{"compound": "AlN4Sc2Y", "space_group": "C2, No. 5", "system": "biaxially strained by +1.5% in the (100) plane", "method": "PBEsol", "remark": "doubtful: the gap is so narrow that the bands may be inverted", "direction-averaged hole mass mh (harmonic mean) [m₀]": 0.308}
{"compound": "Al3GaIn2N6", "space_group": "Cm, No. 8", "method": "HSE06@PBE", "calculated direct band gap [eV]": 2.709}
{"compound": "Ba2ZnReO6", "space_group": "Fm-3m", "method": "PBEsol", "magnetic moment per atom [μB/atom]": 0.1, "experimental value": "saturation moment per atom = 0.024 μB (powder, 2 K, SQUID magnetometry)"}
{"compound": "CuIn2", "space_group": "Fm-3m, No. 225", "method": "LDA", "remark": "without LO-TO splitting", "highest-frequency Γ mode without LO–TO splitting [cm^-1]": 164}
{"compound": "C2Nb3", "space_group": "P63/mmc, No. 194", "method": "LAK", "D(E) averaged from about 0.2 eV below to about 0.2 eV above EF [states/eV per atom]": 0.578}
{"compound": "AlGaAsP", "space_group": "Pmm2", "system": "-1.2% biaxial strain in the (010) plane", "method": "r²SCAN", "cell volume per atom [Å3/atom]": 21}
{"compound": "BaCaO6Ti2", "space_group": "P4/mmm, No. 123", "method": "PBE", "remark": "doubtful", "direction-averaged hole mass mh (harmonic mean) [m₀]": 1.762}
{"compound": "hcp Os", "method": "LDA", "cell volume per atom [Å3/atom]": 14, "experimental value": "volume = 13.99 Å³/atom (diffraction)"}
{"compound": "TaNO", "space_group": "C2/m", "system": "+0.75% shear strain between [001] and [010]", "method": "PBE", "E(ε) − E(0) [meV atom⁻¹]": 0.149, "tangential stress [GPa]": 0.450}
{"compound": "MoSe8TaW2", "space_group": "P-6m2, No. 187", "method": "PBE+D3(BJ)", "ρ [g cm⁻³]": 8.774, "avg. NN distance rNN [Å]": 2.547, "unit-cell parameter a [Å]": 3.314, "lattice parameter c [Å]": 25.39, "average distance from the Mo site to its 6 nearest neighbors [Å]": 2.533}
{"compound": "As2In3P", "space_group": "P3m1, No. 156", "method": "PBE", "K0 [GPa]": 51}
{"compound": "S", "space_group": "P3121, No. 152", "system": "biaxially strained by +2.4% in the (11-20) plane", "method": "r2SCAN+D4", "cell volume per atom [Å3/atom]": 26, "experimental value": "unstrained S (Fddd): volume = 25.32 Å³/atom (diffraction)"}